Calculated properties

Formula, Space group, System, Theory, Remark, Result, experiment
tetragonal manganese aluminum, #123, parallel spins, HSE06, -, density of states within about 0.4 eV of the Fermi level 0.444 states/eV per atom; spin polarisation near the Fermi level -46.27 %; largest spin moment on one atom 3.432 μB, "MnAl (τ, P4/mmm): ordered moment = 1.94 μB (for Mn)"
hexagonal niobium diselenide, #194, -3% uniaxial deformation along [1-100], rev-vdW-DF2, -, "density of states within about 0.4 eV of the Fermi level 0.605 states/eV per atom; energy relative to the unstrained cell 8.429 meV/atom; uniaxial stress, positive in tension -4.179 GPa", -
orthorhombic Ag2CdSe3SnTe, #40, -, r2SCAN, -, density of states within about 0.4 eV of the Fermi level 0.295 states/eV per atom; energy relative to the Cm order 53.83 meV/atom, -
tetragonal CHf4O, #109, -, HSE06, -, density of states within about 0.4 eV of the Fermi level 0.311 states/eV per atom; energy relative to the Cmmm structure -4.51 meV/atom, -
monoclinic HfN3V2, #11, -, HSE06, -, density of states within about 0.4 eV of the Fermi level 0.117 states/eV per atom, -
cubic Mo15Nb, #221, -, r2SCAN, -, density of states within about 0.4 eV of the Fermi level 0.564 states/eV per atom, -
Sn2CdS3, Cmmm, Amm2 order, r2SCAN, -, density of states within about 0.4 eV of the Fermi level 0.115 states/eV per atom; energy relative to the I4/mmm order 17.98 meV/atom, -
VAu4, C2/m, +3.6% shear strain between [010] and [100], r2SCAN, -, density of states within about 0.4 eV of the Fermi level 0.452 states/eV per atom; energy relative to the unstrained cell 4.365 meV/atom; shear stress 2.291 GPa, -
monoclinic BiN3Pt2, #4, -, PBEsol, -, density of states within about 0.4 eV of the Fermi level 0.307 states/eV per atom, -
Ru3Ag2Ni7, P3m1, -, PBEsol, -, density of states within about 0.4 eV of the Fermi level 1.370 states/eV per atom; spin polarisation near the Fermi level -25.80 %; largest spin moment on one atom 0.637 μB, -
orthorhombic AgCuGeHgSe4, #40, -, WC, -, density of states within about 0.4 eV of the Fermi level 0.405 states/eV per atom, -
rhombohedral Co3Mn, #166, -, r2SCAN, -, density of states within about 0.4 eV of the Fermi level 0.890 states/eV per atom; spin polarisation near the Fermi level -66.40 %; largest spin moment on one atom 3.518 μB, "Co0.75Mn0.25 (alloy, Fm-3m): ordered moment = 0.6 μB (for Co, average moment)"
monoclinic Nb10V, #12, -, HSE06, "doubtful: the cells may differ in a second way, such as a distortion that only some of them made, so their differences needn't come from the stated change", density of states within about 0.4 eV of the Fermi level 1.051 states/eV per atom, -
monoclinic Mo4SSnTe9, #8, -, HSE06, -, density of states within about 0.4 eV of the Fermi level 0.218 states/eV per atom, -
cubic Ag7LaO12, #204, -, PBEsol, -, density of states within about 0.4 eV of the Fermi level 0.340 states/eV per atom, -
orthorhombic Cu2O5Sr2, #55, -1% uniaxial deformation along [001], r2SCAN, -, "density of states within about 0.4 eV of the Fermi level 0.419 states/eV per atom; energy relative to the unstrained cell 0.461 meV/atom; uniaxial stress, positive in tension -1.636 GPa", -
tetragonal Ge4Ir5RuTa2, #139, -, r2SCAN+SOC, -, density of states within about 0.4 eV of the Fermi level 0.418 states/eV per atom, -
tetragonal Ca3O7V2, #139, -, r2SCAN, -, density of states within about 0.4 eV of the Fermi level 0.294 states/eV per atom, -
orthorhombic GePdSi, #62, -, PBEsol, -, density of states within about 0.4 eV of the Fermi level 0.266 states/eV per atom, -
tetragonal CoCuIrTi, #93, in the TiCoIrAl lattice, r2SCAN+rVV10, doubtful, density of states within about 0.4 eV of the Fermi level 0.699 states/eV per atom; spin polarisation near the Fermi level -40.20 %; largest spin moment on one atom 1.707 μB, -
monoclinic Mo3S7SeV, #8, "under uniaxial strain of -3% in the [001] direction, other dimensions fixed", r2SCAN, -, density of states within about 0.4 eV of the Fermi level 0.301 states/eV per atom, -
ZrMo3S8, Imm2, -2% biaxial strain in the (010) plane, rev-vdW-DF2, "doubtful: the average over energy may be far from the value at the Fermi level itself, and can even change the other way", density of states within about 0.4 eV of the Fermi level 0.311 states/eV per atom, -
tetragonal FePd8, #139, ferromagnetic (101) sheets with alternating magnetization, r2SCAN, -, density of states within about 0.4 eV of the Fermi level 1.081 states/eV per atom; largest spin moment on one atom 3.605 μB; energy relative to the ferromagnetic start 186.6 meV per Fe atom, -
monoclinic MoSe2Te10Ti4W, #8, -3% uniaxial deformation along [010], MGGAC, -, density of states within about 0.4 eV of the Fermi level 0.643 states/eV per atom, -